compound, symmetry, system, experiment, theory, remark, result
CsRbK2Ca4Sb4, "I4mm, no. 107", -, -, DFT-r2SCAN, -, formation energy -0.99 eV/atom
indium monosulfide, "Pnnm, no. 58", +1.12% shear deformation between [010] and [100], -, DFT-PBEsol, -, median energy of the optical transitions 3.753 eV; energy relative to the unstrained cell 0.293 meV/atom; shear stress 0.373 GPa
Cs2KVBr6, "Fm-3m, no. 225", -, -, AM05, "doubtful: the average over energy may be far from the value at the Fermi level itself, and can even change the other way", density of states within about 0.2 eV of the Fermi level 0.779 states/eV per atom
ferrous sulfide, "P-6m2, no. 187", -, FeS (P-62c): volume 15.09 Å³/atom (diffraction), DFT (LDA), not the ground state, volume 12.1 Å³/atom
NbHfB2, "Amm2, no. 38", -, -, DFT-PBEsol, -, formation energy -0.82 eV/atom
HfTiZr2S8, "C2, no. 5", -, -, HSE06+D3(BJ), -, calculated band gap 1.36 eV
Sc2Ag2Cu2MgIn, "P-4m2, no. 115", -, -, DFT-HSE06, -, bulk modulus 85 GPa
Ca2PbCl6, "P-31m, no. 162", -, -, r²SCAN+D3(BJ), -, volume 28.7 Å³/atom
Zr2NiPt, "Pmc2_1, no. 26", -, -, DFT-HSE06, -, volume 17.8 Å³/atom
AuInO2, "R-3m, no. 166", -, -, DFT (LDA), without LO-TO splitting, highest zone-center phonon frequency 645 cm-1
InGa2B2As5, R3m, -, -, DFT-r2SCAN, -, density 5.359 g/cm³; mean distance to the nearest neighbour 2.253 Å; lattice constant a 3.823 Å; lattice constant c 47.78 Å; mean distance from the As site to its first shell of neighbours 2.319 Å
C8H7BrO2, "P-1, no. 2", at a pressure of 6 GPa, -, HSE06+D3(BJ), -, mean electron effective mass 3.58 m_e
Ca2PdIr3Ge2P2, "C2, no. 5", -, -, PET-OMat-S (machine-learned potential), -, lowest optical phonon at the zone centre (negative if imaginary) 64.48 cm⁻¹
Cd5Zn2S6Se, "R3m, no. 160", -, -, PET-OMAD-S (machine-learned potential), -, elastic constant C44 16.55 GPa; Poisson's ratio (Hill average) 0.357; longitudinal speed of sound in a polycrystal 4.246 km/s; transverse speed of sound in a polycrystal 2.000 km/s; elastic Debye temperature 233.7 K
Cd2Sn2SiO8, C2/m, at 10 GPa, -, HSE06@PBE, "doubtful: the cells may differ in a second way, such as a distortion that only some of them made, so their differences needn't come from the stated change", calculated smallest direct gap 2.721 eV
C10H8Cl2AuI2N2, "P-1, no. 2", -, -, rVV10, -, formation energy -0.11 eV/atom
SrCu2SiS4, P-42c, at 6 GPa, SrCu2SiS4 (trigonal) at ambient pressure: density 3.825 g/cm³ (from X-ray cell), DFT-HSE06, -, lattice constant a 5.297 Å; lattice constant c 11.32 Å; density 3.878 g/cm³; mean distance to the nearest neighbour 2.243 Å; shortest distance from Sr to its first shell of neighbours 2.730 Å; longest distance from Sr to its first shell of neighbours 2.730 Å
Nb3W5, "Im-3m, no. 229", under biaxial strain of -1.2% in the (001) plane, -, DFT-PBEsol, -, volume 16.0 Å³/atom
In3Ga3P2Sb3As, "P1, no. 1", -, -, DFT-r2SCAN, -, volume 27.6 Å³/atom
Ba2IrPtIn4, Amm2, +1% uniaxial strain along [010], -, DFT-r2SCAN, -, volume 26.7 Å³/atom
iron trigallide, "P4_2/mnm, no. 136", -, -, DFT-PBEsol, -, hole mass (harmonic mean over directions) 1.265 m_e
Mn2Co3Zn, "P-3m1, no. 164", -, -, MACE-MPA-0 (machine-learned potential), -, shear modulus (Hill average) 82.75 GPa; Young's modulus (Hill average) 212.3 GPa; elastic constant C11 305.6 GPa; elastic constant C12 106.6 GPa; elastic constant C13 77.57 GPa; elastic constant C33 332.6 GPa
ScMnGe, "Pnma, no. 62", -, -, r²SCAN+rVV10, not the ground state, net magnetic moment 1.19 μB/atom
HfTi2SnS8, P3m1, at 1 GPa, -, HSE06+D3, -, calculated smallest direct gap 1.318 eV; hole mass (harmonic mean over directions) 0.291 m_e
La4Ru4AlGa, C2, -, -, AM05, -, calculated band gap 0.00 eV
La5ZnPb3, "P6_3/mcm, no. 193", under biaxial strain of +0.8% in the (0001) plane, -, DFT-r2SCAN, -, "density of states within about 0.4 eV of the Fermi level 1.020 states/eV per atom; energy relative to the unstrained cell 1.411 meV/atom; mean in-plane stress, positive in tension 0.847 GPa"
HfZrCo2B6, "C2/m, no. 12", -, -, DFT-PBEsol, without LO-TO splitting, highest zone-center phonon frequency 822 cm-1
RbLiAg2Se2, "C2/m, no. 12", -, -, r²SCAN+D3(BJ)-ATM, without LO-TO splitting, highest zone-center phonon frequency 531 cm-1
Cs6H4ClF, "C2/m, no. 12", -, -, DFT-HSE06, -, formation energy -0.91 eV/atom
Y2Mn2Ga2B, "C2/m, no. 12", under biaxial strain of +0.5% in the (100) plane, -, DFT-HSE06, -, calculated band gap 0.00 eV
W5MoN6, "P3m1, no. 156", under biaxial strain of +2% in the (0001) plane, -, MACE-MPA-0 (machine-learned potential), -, volume 12.0 Å³/atom
Mn2Fe2PdNi3, C2/m, -, -, DFT-PBEsol, -, volume 11.5 Å³/atom